KCoP3O9 (P-6c2): calculated and measured properties

Volume
- calculated, r2SCAN+U: 13.4 Å³/atom
- lab: 13.25 Å³/atom (298 K, diffraction)